Calculated properties

Task: estimate the HSE06 hybrid DFT result for InGa3As4 (space group Pmn21).
Answer: calculated least direct gap 1.02 eV
Experimentally, In0.25Ga0.75As (alloy, F-43m) has a band gap of 1.18 eV (film, strained on GaAs, optical measurement).

Q: What does r2SCAN meta-GGA give for the Cu2InAlSe3S (10-1) surface (space group P1, No. 1)?
A: The surface energy is 0.46 J/m2.

Task: estimate the r2SCAN meta-GGA result for LiIr2Ga2Sn (space group P6_3/mmc, No. 194).
Answer: shear modulus 34 GPa and Young's modulus 94 GPa

Task: estimate the r2SCAN+U result for MgTi(BO3)2 (space group R-3, No. 148).
Answer: mean linear thermal expansion at 300 K in the full quasi-harmonic approximation by r2SCAN+U 7.6 10⁻⁶/K and share of the positive part of the expansion at 300 K that modes with a negative Grüneisen parameter cancel, by r2SCAN+U 0.00 %

Q: What does r2SCAN meta-GGA give for Mn2Os3C (space group P-6m2)?
A: The largest atomic moment is 2.32 μB, the magnetisation is 0.00 T, the size of the spin polarisation at Fermi level is 0.00 % and the lead of parallel spins over the best other order is -135 meV per magnetic atom.

Task: estimate the r2SCAN meta-GGA result for BaFeN3 (space group Cmcm, No. 63).
Answer: formation energy -0.54 eV/atom

Q: What does r2SCAN meta-GGA give for BeGaBO4 (space group I-4, No. 82)?
A: The density is 4.23 g/cm³, the energy above competing phases is 146 meV/atom and the cohesive energy is 5.83 eV/atom.

Task: estimate the r2SCAN+rVV10 result for the Ga3AsS3 (10-10) surface (space group P6_3mc, No. 186).
Answer: ionization energy 6.16 eV

Q: What does r2SCAN meta-GGA give for WMo3Re4 (space group C2)?
A: The volume is 15.3 Å³/atom.

Q: What does r2SCAN meta-GGA give for the (101) surface of PaTa2B3O12 (space group C2/c)?
A: The surface energy is 0.75 J/m2.

Q: What does r2SCAN meta-GGA give for Zn4Si (space group P-3m1, No. 164)?
A: The density is 6.60 g/cm³, the energy above competing phases is 121 meV/atom, the cohesive energy is 1.98 eV/atom and the states at Fermi level is 0.25 per eV per atom.

Q: What does r2SCAN meta-GGA give for the ScSbO4 (100) surface (space group I4_1md, No. 109)?
A: The surface energy is 1.11 J/m2.

Task: estimate the HSEsol result for K4Zn7Sn6Sb10 (space group R3c, No. 161).
Answer: formation energy -0.23 eV/atom

Task: estimate the r2SCAN+rVV10 result for Sr4Ga8Ge15 (space group R3, No. 146).
Answer: volume 22.6 Å³/atom

Task: estimate the DFT (PBEsol) result for TlCd4O4 (space group I4/m, No. 87).
Answer: volume 15.4 Å³/atom

Task: estimate the DFT (PBEsol) result for the (10-14) surface of CaTaN2 (space group R-3m).
Answer: surface energy 1.03 J/m2

Task: estimate the r2SCAN meta-GGA result for Sc5O6 (space group C2/m, No. 12).
Answer: plasma energy in r2SCAN 4.59 eV, resistivity at 300 K of a square wire 8 nm wide in r2SCAN 40.7 μΩ cm, phonon-limited resistivity at 77 K by Ziman's formula in r2SCAN 1.78 μΩ cm, Drude lifetime of the electrons at 300 K in r2SCAN 7.2 fs, rise of the phonon-limited resistivity with temperature at 300 K in r2SCAN 0.444 % per K and ratio of the highest to the lowest resistivity by direction in r2SCAN 1.48

Task: estimate the the Bethe-Salpeter equation (on r2SCAN's bands) result for Hf(SeO3)2 (space group P-3, No. 147).
Answer: binding energy of the lowest singlet exciton by the Bethe-Salpeter equation 1.064 eV, height of the first bright exciton above the lowest singlet 0.000 meV, separation of the lowest singlet from the first that isn't dark 0.000 meV, total oscillator strength of the first bright exciton 4.69 per nm³, best-polarised oscillator strength of the first bright exciton 7.0 per nm³ and height of the lowest singlet exciton above the lowest triplet 680.5 meV

Task: estimate the HSE06 hybrid DFT result for Bi2O3 (space group Cmc2_1, No. 36).
Answer: volume 20.0 Å³/atom
In the lab, Bi2O3 (P-421c) shows a volume of 16.91 Å³/atom (diffraction).

Task: estimate the r2SCAN+U result for alpha1-Cr2P2O7 (space group C2/c, No. 15).
Answer: net magnetic moment 0.00 μB/atom

Task: estimate the r2SCAN+U result for Ti2Si2O7 (space group C2/m, No. 12).
Answer: calculated band gap 2.05 eV

Q: What does r2SCAN meta-GGA give for K4Ag2InAlAs4 (space group C2/m, No. 12)?
A: The net magnetic moment is 0.00 μB/atom.

Task: estimate the HSE06 with spin-orbit coupling result for Sb2Te3 (space group C2/m).
Answer: inversion energy by HSE06 (negative if inverted) 0.67 eV, band gap by HSE06 with spin-orbit coupling 0.22 eV and topological band gap by HSE06 0.00 eV

Q: What does r2SCAN+rVV10 give for Cu2MgGeTe4 (space group I-42m, No. 121)?
A: The density is 5.44 g/cm³, the energy above competing phases is 31 meV/atom and the cohesive energy is 3.33 eV/atom.